DFT results

Formula & Space group & Case & observed & Functional & Remark & Average volume per atom [Å³/atom] \\
\hline
Y2ZnSnO6 & C2/m & at 5 GPa & - & PBEsol & - & 11.9 \\
Ir-Pt compound IrPt & I4$_1$/amd, #141 & - & - & LDA & - & 14.4 \\
In$_2$AlP$_2$As & Cm, #8 & - & - & r2SCAN & - & 24.6 \\
GeHf$_4$C$_4$Sn & I$\bar{4}$, #82 & - & - & r2SCAN & - & 17.7 \\
Ag$_2$AuSbTe$_4$ & I$\bar{4}$2m, #121 & - & - & MACE-MPA-0 (machine-learned potential) & - & 34.0 \\
Bi2O2S & Pnnm & +1% biaxial strain in the (100) plane & - & r2SCAN & - & 18.3 \\
CsCl-type PdAl & - & +0.5% uniaxial strain along [111] & - & rMS-RPBEl & - & 14.3 \\
3R-LaCuO$_2$ & - & -1.5% biaxial strain in the (11-20) plane & unstrained LaCuO2 (R-3m): volume = 18.10 Å³/atom (diffraction) & r2SCAN & - & 17.8 \\
In2CoNiSn2 & R3m & -0.8% biaxial strain in the (11-20) plane & - & PET-MAD-S 1.6 (machine-learned potential) & - & 19.1 \\
C$_6$H$_4$S$_4$ & P2$_1$/c, #14 & at 3 GPa & C6H4S4 (P21/c) at ambient pressure: volume = 13.96 Å³/atom (150 K, diffraction) & rVV10 & - & 11.9 \\
Cs$_4$Ag$_2$PAs & Amm2, #38 & - & - & r2SCAN & - & 36.1 \\
zirconium titanium silicide (ZrTiSi$_2$) & Pmm2, #25 & at 9 GPa & - & r2SCAN & - & 15.2 \\
Mg-Sc-Cu-Zn compound MgScCuZn & P4$_2$/mmc, #131 & - & - & PBEsol & - & 16.8 \\
KOsF$_6$ (potassium hexafluoroosmate(V)) & R$\bar{3}$, #148 & - & volume = 15.14 Å³/atom (diffraction) & r2SCAN & - & 14.5 \\
B2 plutonium monoselenide & - & - & PuSe (Fm-3m): volume = 24.05 Å³/atom (diffraction) & PBEsol & - & 21.7 \\
Sr$_2$Nb$_2$O$_7$ (strontium pyroniobate) & Cmc2$_1$, #36 & -3% uniaxial strain along [100] & unstrained Sr2Nb2O7 (Cmc21): volume = 13.58 Å³/atom (diffraction) & SevenNet-0 (machine-learned potential) & - & 14.5 \\
magnesium titanium chloride (MgTiCl$_6$) & P$\bar{3}$, #147 & - & - & HSE06 & - & 26.4 \\
BaAuPdGe₂ & No. 119 & - & - & TM & doubtful: the cell isn't fully relaxed & 21.3 \\
ReF6 & R-3 & at 4 GPa & - & r2SCAN+D3(BJ) & doubtful: the run may have ended in a false, metastable or unconverged electronic or spin state & 11.8 \\
zinc gallate spinel & - & +0.5% biaxial strain in the (001) plane & - & GFN1-xTB (tight binding) & - & 11.7 \\
CuAu5In2 & Pmm2 & - & - & PBEsol & - & 17.3 \\
In6Al3GaP10 & Pm & -3% biaxial strain in the (100) plane & - & PBEsol & - & 22.4 \\
Ti-Pd-Ag-Au compound Ti$_4$Pd$_4$AgAu$_3$ & Imm2, #44 & - & - & PET-OMat-S (machine-learned potential) & - & 16.3 \\
Mn-Fe-Pt-Ni compound MnFe$_2$Pt$_2$Ni$_5$ & P4/mmm, #123 & +0.5% uniaxial strain along [100] & - & CHGNet 0.3.0 (machine-learned potential) & - & 12.3 \\
C$_{10}$H$_4$Br$_2$N$_4$S$_4$ & P2$_1$/c, #14 & at 3 GPa & C10H4Br2N4S4 (P21/c) at ambient pressure: volume = 15.41 Å³/atom (296 K, diffraction) & LDA & - & 12.3 \\
Fe$_2$P$_2$N$_3$Br$_3$ & P1, #1 & - & - & rVV10 & - & 20.5 \\
LuInOSe$_2$ & P4/nmm, #129 & - & - & PBEsol+D3(BJ) & - & 19.9 \\
Au2SbSe & R-3m & - & - & HSE06 & - & 21.6 \\
zirconium gold carbide (Zr$_2$Au$_2$C) & R$\bar{3}$m, #166 & - & - & PBEsol & - & 16.9 \\
Nb-W-Mo compound NbW$_4$Mo$_2$ & Cm, #8 & +3% biaxial strain in the (001) plane & - & SevenNet-0 (machine-learned potential) & - & 16.7 \\
zirconium telluride (Zr$_5$Te$_4$) & I4/m, #87 & -4.5% biaxial strain in the (001) plane & unstrained Zr5Te4 (I4/m): volume = 24.74 Å³/atom (293 K, diffraction) & CHGNet 0.3.0 (machine-learned potential) & - & 24.9 \\
TiZr3S4Se4 & P3m1 & - & - & rev-vdW-DF2 & - & 22.9 \\